## monoclinic Cd₃S₂Se (space group Cm, #8), -2.25% (100) biaxial strain
DFT-LDA results
cell volume per atom: 25.0 Å3/atom

## hexagonal HfSi₂ (hafnium disilicide) (space group P6/mmm, #191)
DFT (PBEsol) results
cell volume per atom: 16.0 Å3/atom
lab value: HfSi2 (Cmcm): volume = 16.23 Å³/atom (diffraction)

## orthorhombic Pb₂HfTiO₆ (space group Pmm2, #25)
DFT (PBE) results
remark: doubtful
orientationally averaged effective hole mass (harmonic average): 0.513 m0

## cubic potassium hexafluorosilicate, +0.8% uniaxial strain parallel to [001]
BLYP results
cell volume per atom: 15.0 Å3/atom
lab value: unstrained K2SiF6 (Fm-3m): volume = 14.99 Å³/atom (diffraction)

## tetragonal ordered In₀.₇₅Ga₀.₂₅S (space group I422, #97), at 0.5 GPa
r2SCAN meta-GGA results
unit-cell parameter a: 7.676 Å
length of lattice vector c: 6.558 Å
D_calc: 4.662 g/cc
nearest-neighbor distance averaged over all atoms: 2.687 Å

## tetragonal lead titanate, +1.2% (100) biaxial strain
DFT (PBE) results
strain energy Es: 1.059 meV atom⁻¹
⟨σ∥⟩ (tension positive): 1.249 GPa

## orthorhombic Li₂SiO₃ (lithium metasilicate) (space group Cmc2₁, #36)
DFT (PBE) results
calculated min. direct gap: 5.457 eV

## tetragonal NaCa (space group P4/mmm, #123), in the unit cell of SrCa
DFT (PBE) results
density of states N(E) averaged over approximately EF ± 0.2 eV: 0.825 states/eV per atom